Calculated properties

crystal	symmetry	system	method	remark	result	measured
Hf$_3$SeS$_5$	R3	-	optPBE-vdW	-	cell volume per atom 23.7 Å³/atom	-
Sr4SeTe3	Cmmm	-	DD-PBE0	-	theoretical VBM–CBM gap 2.84 eV	-
Rh$_2$CuSi	Fm$\bar{3}$m	-	TM	-	cell volume per atom 12.4 Å³/atom	-
MoP2	Cmc21	-	LAK	-	average DOS within approximately ±0.2 eV of the Fermi level 0.155 states/eV per atom	-
monoclinic ZnWO$_4$	-	under uniaxial strain of -1.2% in the [001] direction	r2SCAN meta-GGA	without LO-TO splitting	highest optical phonon frequency at Γ 902 cm^-1	unstrained ZnWO4 (P2/c): highest zone-centre phonon 906.9 cm⁻¹ (Raman scattering)
NaIn$_2$GaBr$_4$	P2/m	-	r2SCAN meta-GGA	without LO-TO splitting	highest optical phonon frequency at Γ 135 cm^-1	-
A15 V$_3$Ge	Pm$\bar{3}$n	under uniaxial strain of -1.2% in the [110] direction	PBEsol+DMFT	-	max. long-lived d moment (PM state) 0.294 Bohr magnetons; maximum instantaneous local moment of a d shell 1.889 Bohr magnetons; quasiparticle mass enhancement factor m*/m$_b$ 1.321	-
MgCN$_2$	R$\bar{3}$m	+2% biaxial strain in (11$\bar{2}$0), no Poisson relaxation	GLLB-SC	-	theoretical VBM–CBM gap 6.12 eV	-
Sc$_6$Cu$_4$AlIn	I4/mmm	-	r²SCAN+SOC	-	cell volume per atom 18.3 Å³/atom	-
GaBP$_2$	P$\bar{4}$m2	+2.4% biaxial strain parallel to (110)	DFT-LDA	-	cell volume per atom 15.6 Å³/atom	-
In$_2$Ga$_2$PAs$_3$	P3m1	-	HSE12s	-	theoretical VBM–CBM gap 0.59 eV	-
27R-SiC	-	under uniaxial strain of +2% in the [0001] direction	HSE06 hybrid DFT	-	theoretical VBM–CBM gap 2.87 eV	unstrained SiC (6H, P63mc): band gap 3.0 eV (UV-Vis-NIR transmission)
Sc$_3$In$_3$Ga$_2$N$_8$	P2/m	-	DFT (PBEsol)	-	softest optical mode frequency at q = 0 (negative if unstable) 76.45 cm^-1; average high-frequency dielectric constant 9.591; directionally averaged long-wavelength refractive index 3.097	-
ScAg$_5$	P$\bar{6}$2m	-	r2SCAN meta-GGA	-	a-axis length 5.054 angstrom; c 4.842 angstrom; ρ 9.060 g cm⁻³; mean distance to the closest neighbouring atom 2.911 angstrom	-
BeTe	P4$_2$/mnm	-	r2SCAN meta-GGA	-	a-axis length 6.881 angstrom; c 4.014 angstrom; ρ 4.774 g cm⁻³; mean distance to the closest neighbouring atom 2.428 angstrom; minimum first-shell distance around Be 2.428 angstrom; longest Be–neighbour distance in the first coordination sphere 2.478 angstrom	BeTe (zincblende, F-43m): density 5.09 g/cm³ (calculated density)
Be3Hg5S6Se2	P3m1	-	M06-SX	-	cell volume per atom 22.0 Å³/atom	-
YPdAu$_4$	F$\bar{4}$3m	-	r²SCAN+SOC	-	average DOS within approximately ±0.2 eV of the Fermi level 0.526 states/eV per atom	-
Ge$_3$SeS$_5$	R3	at the lattice parameters of Pt$_3$SeS$_5$	MS2	-	average DOS within approximately ±0.2 eV of the Fermi level 0.071 states/eV per atom	-
ordered Si$_{0.5}$Ge$_{0.5}$	Imm2	-	HSE03+SOC	-	theoretical smallest valence-to-conduction band gap at the same k-point 1.533 eV	-
SnCSi$_6$	P$\bar{4}$2m	-	PET-OMAD-S (machine-learned potential)	-	isotropic shear modulus μ (Hill approximation) 43.12 GPa; Young's modulus (Voigt–Reuss–Hill average) 112.3 GPa; C$_{11}$ 141.1 GPa; C$_{12}$ 72.88 GPa; C$_{13}$ 73.74 GPa; C$_{33}$ 131.6 GPa	-
anatase TiO$_2$	-	under uniaxial strain of +0.5% in the [110] direction	PET-MAD-S 1.6 (machine-learned potential)	-	direction-averaged lattice contribution to the thermal conductivity at 300 K 8.198 W/mK; κ$_L$ perpendicular to c at 300 K 9.935 W/mK; c-axis phonon thermal conductivity κ$_{ph}$ at T = 300 K 4.725 W/mK; lattice thermal conductivity (κ$_{xx}$ + κ$_{yy}$ + κ$_{zz}$)/3 at 300 K with one isotope per element 8.221 W/mK	TiO2 (I41/amd): thermal conductivity 13.9 W/(m K) (film, 345 nm, in the basal plane, 295 K, beam-offset time-domain thermoreflectance), thermal conductivity 4.3 W/(m K) (film, 345 nm, along c, 295 K, time-domain thermoreflectance); TiO2 (anatase, I41/amd): thermal conductivity 5.7 W/(m K) (300 nm polycrystalline sputtered film, through-thickness, electrical conductivity below 3 S/m, pulsed light heating thermoreflectance)
Nb$_6$RhGa	Pm$\bar{3}$	-	HSE06 hybrid DFT	-	formation enthalpy -0.32 eV atom⁻¹	-
PbSe2	I4/mcm	+1.5% uniaxial strain along [100]	r2SCAN meta-GGA	-	strain energy 0.435 meV/atom; uniaxial normal stress (compression negative) 0.347 GPa	-
MgZn$_5$Se$_4$Te$_2$	P31m	-	PET-OMat-S+D3(BJ) (machine-learned potential)	-	cell volume per atom 25.0 Å³/atom	-